trigonal Pt3MoSi5 in P3m1; LDA; density of states within about 0.2 eV of the Fermi energy: 0.491 states/eV per atom
tetragonal UPSe in P4/nmm; LDA; density of states within about 0.2 eV of the Fermi energy: 2.029 states/eV per atom; spin polarization ratio near the Fermi energy: 74.75 %; maximum spin magnetic moment on a single atom: 1.659 μ_B [expt.: ordered moment 1.35 μB (for U, 4 K, neutron powder diffraction)]
orthorhombic Fe3MnY2Ge4 in C222; vdW-DF-C09; density of states within about 0.2 eV of the Fermi energy: 0.891 states/eV per atom; spin polarization ratio near the Fermi energy: -50.53 %; maximum spin magnetic moment on a single atom: 2.225 μ_B
tetragonal GeTa4C4Sn in I-4; PBEsol; density of states within about 0.2 eV of the Fermi energy: 0.559 states/eV per atom
InZr2N MAX phase, [0001]–[1-100] shear strain: +6.75%; LDA; density of states within about 0.2 eV of the Fermi energy: 0.425 states/eV per atom
tetragonal HgAuY4 in P4/mmm, in the Y4AuZn lattice; WC; density of states within about 0.2 eV of the Fermi energy: 1.747 states/eV per atom
trigonal ditungsten carbide in P-31m; LAK; density of states within about 0.2 eV of the Fermi energy: 0.529 states/eV per atom
tetragonal Pt7Cr in I4/mmm; N12; density of states within about 0.2 eV of the Fermi energy: 1.429 states/eV per atom; spin polarization ratio near the Fermi energy: 33.06 %; maximum spin magnetic moment on a single atom: 2.433 μ_B